First-principles data

Calculations on TiBa3Se5 [I4/mcm, #140] with DFT (PBEsol) yield an elastic constant C13 of 30.32 GPa, an elastic constant C33 of 67.38 GPa, an elastic constant C44 of 29.04 GPa, a νH of 0.258, a longitudinal sound velocity vl (polycrystalline) of 3.537 km/s and an isotropic aggregate VS of 2.020 km/s. With DFT (PBEsol), we obtain for CdHgZn2S4 [R3m] an elastic constant C13 of 47.63 GPa, an elastic constant C33 of 122.8 GPa, an elastic constant C44 of 20.58 GPa, a νH of 0.346, a longitudinal sound velocity vl (polycrystalline) of 4.261 km/s and an isotropic aggregate VS of 2.065 km/s. With DFT (PBEsol), we obtain for Ba4N2HBr [R-3m, #166] an elastic constant C13 of 24.13 GPa, an elastic constant C33 of 65.14 GPa, an elastic constant C44 of 20.64 GPa, a νH of 0.285, a longitudinal sound velocity vl (polycrystalline) of 3.497 km/s and an isotropic aggregate VS of 1.916 km/s. With DFT (PBEsol), we obtain for AgCuAl2Se4 [I-42m] an elastic constant C13 of 57.76 GPa, an elastic constant C33 of 87.22 GPa, an elastic constant C44 of 28.73 GPa, a νH of 0.353, a longitudinal sound velocity vl (polycrystalline) of 4.438 km/s and an isotropic aggregate VS of 2.114 km/s. Calculations on MgTl2SiS4 [I-42m] with DFT (PBEsol) yield an elastic constant C13 of 18.48 GPa, an elastic constant C33 of 101.7 GPa, an elastic constant C44 of 3.77 GPa and a νH of 0.369. With DFT (PBEsol), we obtain for BVO4 [I4_1/amd, #141] an elastic constant C13 of 170.2 GPa, an elastic constant C33 of 660.5 GPa, an elastic constant C44 of 183.3 GPa, a νH of 0.236, a longitudinal sound velocity vl (polycrystalline) of 10.75 km/s and an isotropic aggregate VS of 6.318 km/s. With DFT (PBEsol), we obtain for CaSnTe2 [R-3m] an elastic constant C13 of 33.88 GPa, an elastic constant C33 of 66.77 GPa, an elastic constant C44 of 38.62 GPa, a νH of 0.260, a longitudinal sound velocity vl (polycrystalline) of 3.742 km/s and an isotropic aggregate VS of 2.130 km/s. Calculations on TiNbC [R3m] with DFT (PBEsol) yield an elastic constant C13 of 115.4 GPa, an elastic constant C33 of 273.0 GPa, an elastic constant C44 of 10.72 GPa and a νH of 0.417. Calculations on Zr2RuHg [P4/mmm] with hybrid DFT (HSE06) yield an elastic constant C13 of 117.0 GPa, an elastic constant C33 of 180.3 GPa, an elastic constant C44 of 43.79 GPa, a νH of 0.342, a longitudinal sound velocity vl (polycrystalline) of 4.537 km/s and an isotropic aggregate VS of 2.225 km/s. With DFT (PBEsol), we obtain for InCu2BSe4 [I-4, #82] an elastic constant C13 of 65.15 GPa, an elastic constant C33 of 108.4 GPa, an elastic constant C44 of 41.22 GPa, a νH of 0.322, a longitudinal sound velocity vl (polycrystalline) of 4.522 km/s and an isotropic aggregate VS of 2.318 km/s. Calculations on Sr2CaTe3 [P-3m1] with DFT-LDA yield an elastic constant C13 of 29.80 GPa, an elastic constant C33 of 63.43 GPa, an elastic constant C44 of 34.21 GPa, a νH of 0.250, a longitudinal sound velocity vl (polycrystalline) of 3.845 km/s and an isotropic aggregate VS of 2.221 km/s. Calculations on La2InGa [P4/mmm] with DFT (PBEsol) yield an elastic constant C13 of 50.31 GPa, an elastic constant C33 of 67.60 GPa, an elastic constant C44 of 39.54 GPa, a νH of 0.314, a longitudinal sound velocity vl (polycrystalline) of 3.542 km/s and an isotropic aggregate VS of 1.844 km/s. Calculations on Rh2FeMn3 [P4/mmm, #123] with DFT (PBEsol) yield an elastic constant C13 of 175.1 GPa, an elastic constant C33 of 301.4 GPa, an elastic constant C44 of 143.9 GPa, a largest atomic spin magnetic moment of 3.349 Bohr magnetons, a νH of 0.293 and a longitudinal sound velocity vl (polycrystalline) of 6.093 km/s. Calculations on CoBa3N2O [P4/mmm, #123] with DFT (PBEsol) yield an elastic constant C13 of 44.80 GPa, an elastic constant C33 of 145.7 GPa, an elastic constant C44 of 20.83 GPa, a largest atomic spin magnetic moment of 0.768 Bohr magnetons, a νH of 0.317 and a longitudinal sound velocity vl (polycrystalline) of 4.288 km/s. With DFT (PBEsol), we obtain for Ca2SrO3 [P-3m1] an elastic constant C13 of 61.96 GPa, an elastic constant C33 of 200.1 GPa, an elastic constant C44 of 74.91 GPa, a νH of 0.229, a longitudinal sound velocity vl (polycrystalline) of 7.032 km/s and an isotropic aggregate VS of 4.171 km/s. With DFT (r2SCAN), we obtain for CuPdSr2 [R3m, #160] an elastic constant C13 of 9.42 GPa, an elastic constant C33 of 31.93 GPa, an elastic constant C44 of 5.29 GPa, a νH of 0.319, a longitudinal sound velocity vl (polycrystalline) of 2.996 km/s and an isotropic aggregate VS of 1.546 km/s. Calculations on AlGa2BSb4 [I-42m, #121] with DFT (PBEsol) yield an elastic constant C13 of 44.05 GPa, an elastic constant C33 of 94.72 GPa, an elastic constant C44 of 47.36 GPa, a νH of 0.246, a Vickers hardness (empirical model) of 5.718 GPa and a longitudinal sound velocity vl (polycrystalline) of 4.570 km/s. Calculations on AlGaNiAg [P4mm, #99] with hybrid DFT (HSE06) yield an elastic constant C13 of 99.86 GPa, an elastic constant C33 of 119.3 GPa, an elastic constant C44 of 45.66 GPa, a νH of 0.341, a longitudinal sound velocity vl (polycrystalline) of 4.678 km/s and an isotropic aggregate VS of 2.297 km/s. Calculations on AlAg3 [P-6m2, #187] with DFT (r2SCAN) yield an elastic constant C13 of 76.92 GPa, an elastic constant C33 of 178.3 GPa, an elastic constant C44 of 33.33 GPa, a νH of 0.343, a longitudinal sound velocity vl (polycrystalline) of 4.234 km/s and an isotropic aggregate VS of 2.070 km/s. With DFT (PBEsol), we obtain for Ga2CaSiN4 [I-42m, #121] an elastic constant C13 of 140.6 GPa, an elastic constant C33 of 133.0 GPa, an elastic constant C44 of 124.3 GPa, a νH of 0.301, a longitudinal sound velocity vl (polycrystalline) of 7.217 km/s and an isotropic aggregate VS of 3.849 km/s. With rVV10, we obtain for Zr2SnS3Se3 [P3m1, #156] an elastic constant C13 of 12.41 GPa, an elastic constant C33 of 39.77 GPa, an elastic constant C44 of 8.97 GPa and a νH of 0.257. With HISS, we obtain for LaPd2In [R-3m] an elastic constant C13 of 52.99 GPa, an elastic constant C33 of 100.4 GPa, an elastic constant C44 of 27.82 GPa, a νH of 0.324, a longitudinal sound velocity vl (polycrystalline) of 3.779 km/s and an isotropic aggregate VS of 1.930 km/s. Calculations on ordered In0.6Al0.4P0.2As0.8 [R3m, #160] with DFT (PBEsol) yield an elastic constant C13 of 35.60 GPa, an elastic constant C33 of 122.3 GPa, an elastic constant C44 of 28.02 GPa, a νH of 0.285, a Vickers hardness (empirical model) of 4.842 GPa and a longitudinal sound velocity vl (polycrystalline) of 4.728 km/s. With rVV10, we obtain for CdPbSe2 [R3m, #160] an elastic constant C13 of 23.25 GPa, an elastic constant C33 of 77.19 GPa, an elastic constant C44 of 5.81 GPa and a νH of 0.379. Calculations on InSc2O [R-3m, #166] with DFT (PBEsol) yield an elastic constant C13 of 60.49 GPa, an elastic constant C33 of 210.0 GPa, an elastic constant C44 of 71.68 GPa, an isotropically averaged Drude plasma energy of 3.883 eV, an intraband plasma frequency ωp (E ∥ ab) of 4.551 eV and a c-axis Drude plasma frequency of 1.954 eV. Calculations on ordered Cs0.5Na0.5MgAs [P4mm, #99] with DFT (PBEsol) yield an elastic constant C13 of 11.85 GPa, an elastic constant C33 of 24.88 GPa, an elastic constant C44 of 5.39 GPa, a νH of 0.268, a longitudinal sound velocity vl (polycrystalline) of 3.279 km/s and an isotropic aggregate VS of 1.846 km/s. With BEEF-vdW, we obtain for ordered ZnSe0.75Te0.25 [R3m, #160] an elastic constant C13 of 27.31 GPa, an elastic constant C33 of 94.94 GPa, an elastic constant C44 of 21.22 GPa, a νH of 0.287, a longitudinal sound velocity vl (polycrystalline) of 4.015 km/s and an isotropic aggregate VS of 2.196 km/s. With DFT (PBEsol), we obtain for SnNiAg2 [P4/mmm, #123] an elastic constant C13 of 97.30 GPa, an elastic constant C33 of 160.8 GPa, an elastic constant C44 of 37.99 GPa, an isotropically averaged Drude plasma energy of 6.547 eV, an intraband plasma frequency ωp (E ∥ ab) of 6.844 eV and a c-axis Drude plasma frequency of 5.908 eV. Experiment gives NbN (hexagonal epsilon-NbN, P63/mmc) at ambient pressure a Poisson's ratio of 0.272 (ceramic, 300 K, ultrasonic interferometry), a longitudinal speed of sound of 8.77 km/s (ceramic, 300 K, ultrasonic interferometry) and a transverse speed of sound of 4.91 km/s (ceramic, 300 K, ultrasonic interferometry). Calculations on anti-NiAs-type niobium nitride (at 2.5 GPa) with DFT (PBEsol) yield an elastic constant C13 of 190.5 GPa, an elastic constant C33 of 677.0 GPa, an elastic constant C44 of 220.0 GPa, a νH of 0.247, a longitudinal sound velocity vl (polycrystalline) of 8.646 km/s and an isotropic aggregate VS of 5.014 km/s. With vdW-DF2, we obtain for GaZn2W [P4/mmm, #123] an elastic constant C13 of 88.86 GPa, an elastic constant C33 of 114.9 GPa, an elastic constant C44 of 48.93 GPa and a νH of 0.364. Calculations on Cu3Nb [I4/mmm, #139] with DFT (r2SCAN) yield an elastic constant C13 of 163.1 GPa, an elastic constant C33 of 203.1 GPa, an elastic constant C44 of 101.3 GPa, a νH of 0.362, a longitudinal sound velocity vl (polycrystalline) of 5.259 km/s and an isotropic aggregate VS of 2.448 km/s. With DFT (PBEsol), we obtain for AgPd2Sc [P4/mmm, #123] an elastic constant C13 of 125.0 GPa, an elastic constant C33 of 218.3 GPa, an elastic constant C44 of 75.11 GPa, an isotropically averaged Drude plasma energy of 2.530 eV, an intraband plasma frequency ωp (E ∥ ab) of 2.610 eV and a c-axis Drude plasma frequency of 2.362 eV.